formula, space group, system, expt., theory, result
1T-TiSe2, -, -, -, "PBE, Reuss's bound, as under hydrostatic pressure", incompressibility 4 GPa
Zn2SiO4, R-3, -, volume 12.42 Å³/atom (diffraction), PBEsol, volume per atom 12.4 Å³/atom
K3Cu3Th2S7, Cmcm, on the r2SCAN structure, "optical gap 2.49 eV (at an unstated temperature, by optical spectroscopy)", HSE06 with spin-orbit coupling, computed lowest direct bandgap 2.32 eV
NiSO4·H2O, C2/c, -, "bulk modulus 63.4 GPa (single crystal, single-crystal XRD in a diamond-anvil cell to 2.3 GPa)", "r2SCANh, Reuss's bound, as under hydrostatic pressure", incompressibility 64 GPa